First-principles data

We ran HSE06 on NbAs (niobium monoarsenide) (I4₁md) (biaxial ε_∥ = +1%, (110) plane) and found that its theoretical E_g is 0.00 eV. Measurements on unstrained NbAs (I41md) find a band gap of 0 eV (a metal, no gap).
When K₂GaF₅ (P4/mmm) (same cell size and shape as K₂AlF₅) is calculated with SG4, the theoretical E_g is 6.03 eV.
We ran HISS+SOC on K2YBiS4 (P2/m) (+1.5% uniaxial strain along [100]) and found that its theoretical E_g is 2.52 eV.
When KYSSe (R3m) is calculated with DD-r2SCANH, the theoretical E_g is 3.50 eV.
When AgAlTe₂ (silver aluminium telluride) (I4̄2d) ([110] axis strained uniaxially by +1.6%) is calculated with BLYP, the theoretical E_g is 1.15 eV. In experiments on unstrained AgAlTe2 (I-42d), the band gap is 2.3 eV.
We ran DD-PBE0 on SnFBr (C2/m) (at 2 gigapascals) and found that its theoretical E_g is 3.02 eV.
When Na₄SrP₂ (R3̄m) is calculated with HSE06, the theoretical E_g is 1.49 eV.
We ran PBEsol on Mg₆GeO₈ (Fm3̄m) (at 3 gigapascals) and found that its theoretical E_g is 4.39 eV.
We ran r2SCAN on hexagonal lanthanum(III) oxide (P3̄m1) ([11̄00] axis strained uniaxially by -1.5%) and found that its theoretical E_g is 4.22 eV. In the lab, unstrained La2O3 (P-3m1) shows a band gap of 5.4 eV (single crystal, optical absorption edge).
We ran r2SCAN+rVV10 on MgYNi₂Ga₂ (C2/m) and found that its theoretical E_g is 0.00 eV.
We ran HSE06 on Al₅P₂As₃ (C2) and found that its theoretical E_g is 2.15 eV.
When Ga₄AlAs₂N₃ (P1) is calculated with PBEsol, the theoretical E_g is 0.80 eV.
We ran TASK on KAcPb2Se4 (I4/mmm) and found that its theoretical E_g is 2.06 eV.
When Mg₂CuPt₃Zn₆ (Imm2) is calculated with HSEsol, the theoretical E_g is 0.00 eV.
When CaMg₃Bi₂N₆ (P1) is calculated with LDA, the theoretical E_g is 0.53 eV.
When Ti₄Al₃ (P6/mmm) (+1.5% [11̄00]/[0001] shear strain) is calculated with HISS, the theoretical E_g is 0.00 eV.